## HfZrSiGe (Pmn21)
PBEsol results
atomic volume: 17.6 Å³/atom

## trigonal barium silicide
r2SCAN results
formation energy per atom: -0.42 eV/atom
measured: BaSi2 (Pnma): formation enthalpy = -140 kJ/mol (powder, Knudsen effusion vapour pressures)

## orthorhombic germanium monoselenide, two-dimensional structure, number of layers: 4
vdW-DF-cx results
conduction band minimum below the vacuum level: 3.82 eV
measured: GeSe (Pnma): electron affinity = 4.27 eV (ionisation energy less the band gap)

## Pb2Bi2Te5 (P-3m1), Al substituting for Pb, 1 in 8
r2SCAN results
remark: doubtful: it includes the strain energy of another functional's geometry
energy of substitution: 0.31 eV